[GGA-PBEsol] SnCdHg2S4 (space group No. 82): formation enthalpy = -0.3 eV atom⁻¹
[DFT-LDA] Ti4RhCo (space group No. 123), (110)-oriented surface, 8.5 Å film: DOS within ~0.2 eV of EF = 1.270 states/eV per atom, largest local magnetic moment (spin contribution) = 0.002 Bohr magnetons
[mBEEF] selenium dioxide (space group No. 26), Pb_Se (site 2 of 2), 12.5% Pb: calculated widest gap in the density of states around EF = 1.218 eV, calculated energy of the lowest unoccupied state relative to the highest occupied state = 1.218 eV
[HSEsol] LaTaN2O (space group No. 42), P_N (6-fold site), 1 in 16: calculated widest gap in the density of states around EF = 1.596 eV, calculated energy of the lowest unoccupied state relative to the highest occupied state = 1.596 eV [expt.: undoped LaTaN2O (phase not stated): optical gap = 2.0 eV (powder, diffuse reflectance onset)]
[WC] Sc4AgIn2Ga (space group No. 166), (10-10)-oriented surface, 4.2 Å film: work function = 3.2 eV
[r²SCAN] LaIr2B2C (space group No. 139): cell volume per atom = 13 Å³ per atom
[r2SCAN+rVV10] Ba2Cu2CoO2S2 (space group I4/mmm): DOS within ~0.4 eV of EF = 0.126 states/eV per atom, largest local magnetic moment (spin contribution) = 2.425 Bohr magnetons [expt.: ordered moment = 4.45 μB (for Co, powder neutron diffraction)]
[MS-PBEl] Rh4CuNiAl6 (space group No. 12) (remark: doubtful: it includes the strain energy of another functional's geometry): energy relative to the composition-weighted average of Rh2CuAl3 and Rh2NiAl3 in their Cmmm forms = 2.430 meV atom⁻¹
[r²SCAN] CaMg8Al4 (space group No. 12), neutral Ca_i, 26-atom cell: largest atomic shift in the host crystal = 2.621 Å
[r²SCAN] HfSnO4 (space group No. 47), Bi_Hf (site 2 of 2), 1 in 4 (remark: doubtful): energy of substitution = 9.0 eV
[vdW-DF-C09] FeAl6 (space group No. 63), Ta_Al (site 2 of 3), 1 in 24 (remark: doubtful: it includes the strain energy of another functional's geometry): energy of substitution = 0.0 eV
[HSE] rhombohedral lead zirconate (space group No. 161) (remark: doubtful: two programs disagree under PBEsol): bulk modulus = 75 GPa [expt.: PbZrO3 (orthorhombic (I), Pbam): bulk modulus = 154 GPa (K0' fixed at 4, Birch-Murnaghan fit, X-ray diffraction)]
[GGA-PBEsol] InTiF5 (space group Imm2), (010) surface, 8.9 Å film: valence band maximum below the vacuum level = 6.9 eV
[r²SCAN] TaWCr2 (space group No. 225), (110)-oriented surface, 8.6 Å film: DOS within ~0.2 eV of EF = 0.882 states/eV per atom
[r²SCAN] AuSnSb2 (space group No. 122), In_Sn, 1 in 8: DOS within ~0.4 eV of EF = 0.445 states/eV per atom
[PBEsol+DMFT] angelellite (Fe4As2O11) (space group P-1) (remark: not the ground state): largest lasting magnetic moment of any d shell in the paramagnetic regime = 4.726 Bohr magnetons, instantaneous d-shell moment (maximum over sites) = 4.752 Bohr magnetons